Benchmark for stannite Cu2ZnSnSe4

Lattice constant c. Calculations give 11.19 Å with DFT (LDA), 11.49 Å with DFT-HSE06, 11.53 Å with DFT-PBE, 11.38 Å with vdW-DF-cx, 11.32 Å with OFR2, 11.91 Å with vdW-DF2, 11.32 Å with DFT-PBEsol, 11.44 Å with vdW-DF3-opt2, 11.5 Å with PBE0, 11.66 Å with BEEF-vdW, 11.42 Å with DFT-r2SCAN, 11.35 Å with AM05, 11.36 Å with r²SCAN+rVV10 and 11.68 Å with RPBE. In the lab it is 11.401 Å (powder XRD), 11.34 Å (stannite, 300 K), 11.341 Å (stannite, 300 K) and 11.338 Å (diffraction).

Volume. Calculations give 22.94 Å³/atom with SCAN, 23.1 Å³/atom with DFT-r2SCAN, 23.97 Å³/atom with DFT-PBE, 22.64 Å³/atom with SG4, 22.71 Å³/atom with DFT-PBEsol, 22.7 Å³/atom with r²SCAN+D3, 23.4 Å³/atom with optB86b-vdW, 26.41 Å³/atom with vdW-DF2, 23.44 Å³/atom with DFT-HSE06, 23.67 Å³/atom with vdW-DF-C09, 23.87 Å³/atom with PET-OMat-S (machine-learned potential), 21.86 Å³/atom with PET-OMAD-S+D3(BJ) (machine-learned potential), 23.5 Å³/atom with rev-vdW-DF2 and 24.4 Å³/atom with LAK. In the lab it is 22.93 Å³/atom (diffraction).

Lattice thermal conductivity at 300 K. Calculations give 6.859 W/(m K) with PET-OMAD-S+D3(BJ) (machine-learned potential), 7.951 W/(m K) with DFT-PBEsol, 5.952 W/(m K) with PET-MAD-S 1.6 (machine-learned potential), 7.219 W/(m K) with DFT-r2SCAN and 6.95 W/(m K) with PET-OMAD-S (machine-learned potential). Measurements give 3.2 W/(m K) (thermal conductivity, stannite, 298 K).